According to r2SCAN, InAl4BP6 (P3m1) (remark: without LO-TO splitting) has a highest zone-center phonon of 726 cm⁻¹.
According to r2SCAN, Al2Ga4N3P3 (P3m1) (remark: without LO-TO splitting) has a highest zone-center phonon of 731 cm⁻¹.
According to SevenNet-0 (machine-learned potential), RhV (Cmmm) (+3% biaxial strain in the (100) plane) (remark: without LO-TO splitting) has a highest zone-center phonon of 280 cm⁻¹.
Experiment gives GeO2 (rutile-type, P42/mnm) a highest zone-centre phonon of 873 cm⁻¹ (300 K, micro-Raman spectroscopy). According to LDA, pyrite-type GeO2 (remark: without LO-TO splitting) has a highest zone-center phonon of 704 cm⁻¹.
At the PBEsol level, In4GaP3Sb2 (R3m) (-0.8% biaxial strain in the (11-20) plane) (remark: without LO-TO splitting) shows a highest zone-center phonon of 317 cm⁻¹.
According to HISS, SnNa2GeI6 (R3) (remark: doubtful: this method may have relaxed the cell to another structure than the given one; without LO-TO splitting) has a highest zone-center phonon of 172 cm⁻¹.
According to PBEsol, Al5N2P2As (Imm2) (on the lattice of Ga5N2P2As) (remark: without LO-TO splitting) has a highest zone-center phonon of 561 cm⁻¹.
In experiments on unstrained TiPbO3 (tetragonal perovskite, P4mm), the highest zone-centre phonon is 626.8 cm⁻¹ (ceramic, 300 K, unpolarised Raman). According to PBEsol, tetragonal TiPbO3 (P4mm) (+2% uniaxial strain along [100]) (remark: without LO-TO splitting) has a highest zone-center phonon of 646 cm⁻¹.
At the LDA level, Sn7C (P-43m) (+4.5% shear strain between [001] and [110]) (remark: without LO-TO splitting) shows a highest zone-center phonon of 451 cm⁻¹.
At the HSE06 level, SnAl4Pt (P4/mmm) (remark: without LO-TO splitting) shows a highest zone-center phonon of 362 cm⁻¹.
At the PET-OMAD-S (machine-learned potential) level, HfTi5Mo2Ga4 (C2/m) (+2.4% biaxial strain in the (001) plane) (remark: without LO-TO splitting) shows a highest zone-center phonon of 288 cm⁻¹.
According to r2SCAN, full-Heusler Co2MnSi (remark: without LO-TO splitting) has a highest zone-center phonon of 327 cm⁻¹.
At the PBEsol+D3(BJ)-ATM+SOC level, Na4Au2PBi (Amm2) (remark: without LO-TO splitting) shows a highest zone-center phonon of 328 cm⁻¹.
At the WC level, Tl2SiCl6 (Fm-3m) (remark: without LO-TO splitting) shows a highest zone-center phonon of 423 cm⁻¹.
At the r2SCAN level, Pd2YGe2 (I4/mmm) (remark: without LO-TO splitting) shows a highest zone-center phonon of 261 cm⁻¹.
At the MACE-MPA-0 (machine-learned potential) level, InAu4La (F-43m) (remark: without LO-TO splitting) shows a highest zone-center phonon of 171 cm⁻¹.
At the r2SCAN level, CdZn3S3Te (Cm) (+1.5% uniaxial strain along [100]) (remark: without LO-TO splitting) shows a highest zone-center phonon of 302 cm⁻¹.
According to r2SCAN, MgP2O6 (P-31m) (on the lattice of MgAs2O6) (remark: without LO-TO splitting) has a highest zone-center phonon of 812 cm⁻¹.
According to PBEsol, MgLiSb (P6_3mc) (remark: without LO-TO splitting) has a highest zone-center phonon of 272 cm⁻¹.
At the PBEsol level, Mo3TiZr2N6 (P312) (remark: without LO-TO splitting) shows a highest zone-center phonon of 625 cm⁻¹.
At the r2SCAN level, SnHfO4 (Cmmm) (at 3 GPa) (remark: without LO-TO splitting) shows a highest zone-center phonon of 801 cm⁻¹.
At the PET-OMat-S (machine-learned potential) level, V2N (Pnnm) (remark: without LO-TO splitting) shows a highest zone-center phonon of 658 cm⁻¹.
At the PET-OMat-S (machine-learned potential) level, In3AlAs2Sb2 (P3m1) (remark: without LO-TO splitting) shows a highest zone-center phonon of 321 cm⁻¹.
According to PET-MAD-S 1.6 (machine-learned potential), ordered Sr1.75Ca0.25As (R3m) (remark: without LO-TO splitting) has a highest zone-center phonon of 182 cm⁻¹.